{"formula": "SnSi5", "sg": "I-4m2", "xc": "GFN1-xTB (tight binding)", "arithmetic mean of the Voigt and Reuss shear moduli [GPa]": 37.05, "modulus of elasticity (Hill average) [GPa]": 96.47, "elastic stiffness c11 [GPa]": 138.8, "elastic stiffness c12 [GPa]": 39.85, "elastic stiffness c13 [GPa]": 63.03, "elastic stiffness c33 [GPa]": 121.6}
{"formula": "cubic HfRuCoGa", "sg": "F-43m, #216", "xc": "HSEsol", "arithmetic mean of the Voigt and Reuss shear moduli [GPa]": 126.2, "modulus of elasticity (Hill average) [GPa]": 318.5, "elastic stiffness c11 [GPa]": 382.2, "elastic stiffness c12 [GPa]": 142.8, "elastic stiffness c44 [GPa]": 130.8, "Hill-averaged Poisson ratio": 0.262}
{"formula": "tetragonal ordered ZnS0.5Se0.25Te0.25", "sg": "I-4, #82", "xc": "Stillinger-Weber (force field)", "arithmetic mean of the Voigt and Reuss shear moduli [GPa]": 34.96, "modulus of elasticity (Hill average) [GPa]": 91.81, "elastic stiffness c11 [GPa]": 117.4, "elastic stiffness c12 [GPa]": 63.45, "elastic stiffness c13 [GPa]": 64.18, "elastic stiffness c33 [GPa]": 117.6}
{"formula": "Ni2Ga2Sn", "sg": "P-3m1", "xc": "PET-OMat-S (machine-learned potential)", "arithmetic mean of the Voigt and Reuss shear moduli [GPa]": 42.19, "modulus of elasticity (Hill average) [GPa]": 111.8, "elastic stiffness c11 [GPa]": 155.5, "elastic stiffness c12 [GPa]": 82.91, "elastic stiffness c13 [GPa]": 64.49, "elastic stiffness c33 [GPa]": 226.6}
{"formula": "Ti3Al", "sg": "P63/mmc", "xc": "PBEsol", "arithmetic mean of the Voigt and Reuss shear moduli [GPa]": 59.85, "modulus of elasticity (Hill average) [GPa]": 154.3, "elastic stiffness c11 [GPa]": 196.4, "elastic stiffness c12 [GPa]": 92.61, "elastic stiffness c13 [GPa]": 69.09, "elastic stiffness c33 [GPa]": 242.2, "expt.": "shear modulus = 59 GPa, Young's modulus = 151 GPa, C11 = 176.2 GPa, C12 = 89 GPa (single crystal, rectangular parallelepiped resonance), C13 = 61.2 GPa, C33 = 225.1 GPa (single crystal, rectangular parallelepiped resonance)"}
{"formula": "Ag5Sn", "sg": "R32", "xc": "MACE-MPA-0 (machine-learned potential)", "arithmetic mean of the Voigt and Reuss shear moduli [GPa]": 19.02, "modulus of elasticity (Hill average) [GPa]": 51.94, "elastic stiffness c11 [GPa]": 91.39, "elastic stiffness c12 [GPa]": 59.23, "elastic stiffness c13 [GPa]": 45.00, "elastic stiffness c33 [GPa]": 98.70}
{"formula": "orthorhombic IrNiSi2", "sg": "Pmc2_1, #26", "xc": "MACE-MPA-0 (machine-learned potential)", "arithmetic mean of the Voigt and Reuss shear moduli [GPa]": 75.56, "modulus of elasticity (Hill average) [GPa]": 198.6, "Hill-averaged Poisson ratio": 0.314, "vL (polycrystal) [km s⁻¹]": 5.393, "aggregate shear-wave velocity VS [km s⁻¹]": 2.808, "elastic-constant Debye temperature TD [K]": 394.8}
{"formula": "hexagonal Sc2GeTe", "sg": "P6_3/mmc, #194", "xc": "PET-OMat-S (machine-learned potential)", "arithmetic mean of the Voigt and Reuss shear moduli [GPa]": 39.31, "modulus of elasticity (Hill average) [GPa]": 98.09, "elastic stiffness c11 [GPa]": 104.7, "elastic stiffness c12 [GPa]": 39.43, "elastic stiffness c13 [GPa]": 46.79, "elastic stiffness c33 [GPa]": 108.2}
{"formula": "hexagonal beryllia (BeO)", "sg": "P6_3/m, #176", "xc": "PET-OMAD-S (machine-learned potential)", "arithmetic mean of the Voigt and Reuss shear moduli [GPa]": 95.27, "modulus of elasticity (Hill average) [GPa]": 240.7, "elastic stiffness c11 [GPa]": 279.4, "elastic stiffness c12 [GPa]": 106.3, "elastic stiffness c13 [GPa]": 102.0, "elastic stiffness c33 [GPa]": 352.6, "expt.": "BeO (P63mc): shear modulus = 168 GPa (isotropic average of measured elastic constants), Young's modulus = 380 GPa (reference value at or below room temperature)"}
{"formula": "GaAlP2", "sg": "Pmm2", "xc": "r2SCAN", "arithmetic mean of the Voigt and Reuss shear moduli [GPa]": 55.05, "modulus of elasticity (Hill average) [GPa]": 137.0, "Hill-averaged Poisson ratio": 0.244, "theoretical Vickers hardness (Hv, empirical model) [GPa]": 8.313, "vL (polycrystal) [km s⁻¹]": 7.092}
{"formula": "AgHg2GaTe4", "sg": "I-42m", "xc": "PET-OMat-S (machine-learned potential)", "arithmetic mean of the Voigt and Reuss shear moduli [GPa]": 14.69, "modulus of elasticity (Hill average) [GPa]": 38.73, "elastic stiffness c11 [GPa]": 48.32, "elastic stiffness c12 [GPa]": 30.01, "elastic stiffness c13 [GPa]": 29.49, "elastic stiffness c33 [GPa]": 44.58}
{"formula": "Hg2Zn2SSe3", "sg": "R3m", "xc": "MACE-MPA-0 (machine-learned potential)", "arithmetic mean of the Voigt and Reuss shear moduli [GPa]": 16.47, "modulus of elasticity (Hill average) [GPa]": 44.32, "elastic stiffness c11 [GPa]": 71.14, "elastic stiffness c12 [GPa]": 32.82, "elastic stiffness c13 [GPa]": 32.81, "elastic stiffness c33 [GPa]": 93.70}
{"formula": "HfZrCo4", "sg": "F-43m", "xc": "MACE-MPA-0 (machine-learned potential)", "arithmetic mean of the Voigt and Reuss shear moduli [GPa]": 47.38, "modulus of elasticity (Hill average) [GPa]": 130.4, "elastic stiffness c11 [GPa]": 229.0, "elastic stiffness c12 [GPa]": 147.8, "elastic stiffness c44 [GPa]": 52.55, "Hill-averaged Poisson ratio": 0.376}
{"formula": "tetragonal SrMgZrPt2", "sg": "I-4m2, #119", "xc": "PET-OMat-S (machine-learned potential)", "arithmetic mean of the Voigt and Reuss shear moduli [GPa]": 29.65, "modulus of elasticity (Hill average) [GPa]": 79.65, "elastic stiffness c11 [GPa]": 112.2, "elastic stiffness c12 [GPa]": 67.39, "elastic stiffness c13 [GPa]": 66.19, "elastic stiffness c33 [GPa]": 142.2}
{"formula": "trigonal BaLaAu2Sn2", "sg": "P-3m1, #164", "xc": "MACE-MPA-0 (machine-learned potential)", "arithmetic mean of the Voigt and Reuss shear moduli [GPa]": 21.32, "modulus of elasticity (Hill average) [GPa]": 54.46, "elastic stiffness c11 [GPa]": 100.3, "elastic stiffness c12 [GPa]": 35.75, "elastic stiffness c13 [GPa]": 32.40, "elastic stiffness c33 [GPa]": 33.26}
{"formula": "Sc2WC2", "sg": "C2/c", "xc": "MACE-MPA-0 (machine-learned potential)", "arithmetic mean of the Voigt and Reuss shear moduli [GPa]": 88.94, "modulus of elasticity (Hill average) [GPa]": 225.7, "Hill-averaged Poisson ratio": 0.269, "vL (polycrystal) [km s⁻¹]": 6.250, "aggregate shear-wave velocity VS [km s⁻¹]": 3.515, "elastic-constant Debye temperature TD [K]": 486.2}
{"formula": "tetragonal Pt4Zn6LiAu", "sg": "I4/mmm, #139", "xc": "MACE-MPA-0 (machine-learned potential)", "arithmetic mean of the Voigt and Reuss shear moduli [GPa]": 48.44, "modulus of elasticity (Hill average) [GPa]": 128.1, "elastic stiffness c11 [GPa]": 183.0, "elastic stiffness c12 [GPa]": 87.10, "elastic stiffness c13 [GPa]": 101.0, "elastic stiffness c33 [GPa]": 141.2}
{"formula": "Ga2Al2P3Sb", "sg": "R3m", "xc": "LDA", "arithmetic mean of the Voigt and Reuss shear moduli [GPa]": 43.42, "modulus of elasticity (Hill average) [GPa]": 109.4, "elastic stiffness c11 [GPa]": 138.4, "elastic stiffness c12 [GPa]": 47.26, "elastic stiffness c13 [GPa]": 38.61, "elastic stiffness c33 [GPa]": 158.9}
{"formula": "CdAlSbTe", "sg": "R3m", "xc": "PET-OMAD-S (machine-learned potential)", "arithmetic mean of the Voigt and Reuss shear moduli [GPa]": 21.37, "modulus of elasticity (Hill average) [GPa]": 55.20, "elastic stiffness c11 [GPa]": 74.78, "elastic stiffness c12 [GPa]": 27.03, "elastic stiffness c13 [GPa]": 27.11, "elastic stiffness c33 [GPa]": 85.34}
{"formula": "tetragonal Ag4NiAu", "sg": "P4/mmm, #123", "xc": "MACE-MPA-0 (machine-learned potential)", "arithmetic mean of the Voigt and Reuss shear moduli [GPa]": 29.60, "modulus of elasticity (Hill average) [GPa]": 80.59, "elastic stiffness c11 [GPa]": 146.0, "elastic stiffness c12 [GPa]": 61.45, "elastic stiffness c13 [GPa]": 87.99, "elastic stiffness c33 [GPa]": 107.7}
{"formula": "monoclinic Lu2BiAsO8", "sg": "C2, #5", "xc": "SevenNet-0 (machine-learned potential)", "arithmetic mean of the Voigt and Reuss shear moduli [GPa]": 26.45, "modulus of elasticity (Hill average) [GPa]": 74.50, "Hill-averaged Poisson ratio": 0.408, "vL (polycrystal) [km s⁻¹]": 4.476, "aggregate shear-wave velocity VS [km s⁻¹]": 1.764, "elastic-constant Debye temperature TD [K]": 257.2}
{"formula": "trigonal CdZrSeO6", "sg": "P312, #149", "xc": "MACE-MPA-0 (machine-learned potential)", "arithmetic mean of the Voigt and Reuss shear moduli [GPa]": 31.88, "modulus of elasticity (Hill average) [GPa]": 85.93, "elastic stiffness c11 [GPa]": 196.4, "elastic stiffness c12 [GPa]": 107.2, "elastic stiffness c13 [GPa]": 49.53, "elastic stiffness c33 [GPa]": 107.8}
{"formula": "half-Heusler TiRhSb", "xc": "r2SCAN", "arithmetic mean of the Voigt and Reuss shear moduli [GPa]": 62.02, "modulus of elasticity (Hill average) [GPa]": 164.2, "elastic stiffness c11 [GPa]": 230.0, "elastic stiffness c12 [GPa]": 117.8, "elastic stiffness c44 [GPa]": 66.32, "Hill-averaged Poisson ratio": 0.324}
{"formula": "ScRhSi", "sg": "P-62m", "xc": "SevenNet-l3i5 (machine-learned potential)", "arithmetic mean of the Voigt and Reuss shear moduli [GPa]": 42.96, "modulus of elasticity (Hill average) [GPa]": 118.0, "elastic stiffness c11 [GPa]": 218.7, "elastic stiffness c12 [GPa]": 124.1, "elastic stiffness c13 [GPa]": 136.9, "elastic stiffness c33 [GPa]": 170.5}
{"formula": "K2RbYI6", "sg": "R3", "xc": "PBEsol", "arithmetic mean of the Voigt and Reuss shear moduli [GPa]": 2.96, "modulus of elasticity (Hill average) [GPa]": 8.10, "elastic stiffness c11 [GPa]": 15.89, "elastic stiffness c12 [GPa]": 10.89, "elastic stiffness c13 [GPa]": 8.17}
{"formula": "LaSc2Ga3", "sg": "P4/mmm", "xc": "PET-OMAD-S (machine-learned potential)", "arithmetic mean of the Voigt and Reuss shear moduli [GPa]": 28.33, "modulus of elasticity (Hill average) [GPa]": 75.06, "elastic stiffness c11 [GPa]": 79.03, "elastic stiffness c12 [GPa]": 64.58, "elastic stiffness c13 [GPa]": 66.03, "elastic stiffness c33 [GPa]": 95.80}
{"formula": "Hg2SnSiBi4", "sg": "I-4", "xc": "SevenNet-0 (machine-learned potential)", "arithmetic mean of the Voigt and Reuss shear moduli [GPa]": 4.57, "modulus of elasticity (Hill average) [GPa]": 13.05, "elastic stiffness c11 [GPa]": 36.51, "elastic stiffness c12 [GPa]": 28.58, "elastic stiffness c13 [GPa]": 26.92, "elastic stiffness c33 [GPa]": 35.27}
{"formula": "rhombohedral Ca2BiBr", "sg": "R-3m, #166", "xc": "PET-MAD-S 1.6 (machine-learned potential)", "arithmetic mean of the Voigt and Reuss shear moduli [GPa]": 15.89, "modulus of elasticity (Hill average) [GPa]": 40.09, "elastic stiffness c11 [GPa]": 51.53, "elastic stiffness c12 [GPa]": 22.07, "elastic stiffness c13 [GPa]": 15.15, "elastic stiffness c33 [GPa]": 45.98}
{"formula": "wurtzite GaSb", "sg": "P63mc", "xc": "r2SCAN", "arithmetic mean of the Voigt and Reuss shear moduli [GPa]": 34.32, "modulus of elasticity (Hill average) [GPa]": 84.78, "E − EZB [meV per atom]": 13.62, "Hill-averaged Poisson ratio": 0.235, "theoretical Vickers hardness (Hv, empirical model) [GPa]": 5.182, "expt.": "GaSb (F-43m): shear modulus = 34.2 GPa (isotropic average of measured elastic constants), Young's modulus = 85 GPa (polycrystal, 298 K), Knoop hardness = 4.4 GPa; GaSb (sphalerite, F-43m): Poisson's ratio = 0.3"}
{"formula": "trigonal CsGeSbI6", "sg": "P312, #149", "xc": "PET-OMAD-S (machine-learned potential)", "arithmetic mean of the Voigt and Reuss shear moduli [GPa]": 3.10, "modulus of elasticity (Hill average) [GPa]": 8.37, "elastic stiffness c11 [GPa]": 15.81, "elastic stiffness c12 [GPa]": 8.42, "elastic stiffness c13 [GPa]": 7.46, "elastic stiffness c33 [GPa]": 9.61}
{"formula": "monoclinic InGaS2Se", "sg": "Cm, #8", "xc": "MACE-MPA-0 (machine-learned potential)", "arithmetic mean of the Voigt and Reuss shear moduli [GPa]": 13.73, "modulus of elasticity (Hill average) [GPa]": 35.05, "Hill-averaged Poisson ratio": 0.276, "vL (polycrystal) [km s⁻¹]": 3.292, "aggregate shear-wave velocity VS [km s⁻¹]": 1.830, "elastic-constant Debye temperature TD [K]": 203.4}
{"formula": "hexagonal Nb4N2PAs", "sg": "P-6m2, #187", "xc": "MACE-MPA-0 (machine-learned potential)", "arithmetic mean of the Voigt and Reuss shear moduli [GPa]": 101.2, "modulus of elasticity (Hill average) [GPa]": 270.2, "elastic stiffness c11 [GPa]": 345.8, "elastic stiffness c12 [GPa]": 185.4, "elastic stiffness c13 [GPa]": 250.1, "elastic stiffness c33 [GPa]": 462.3}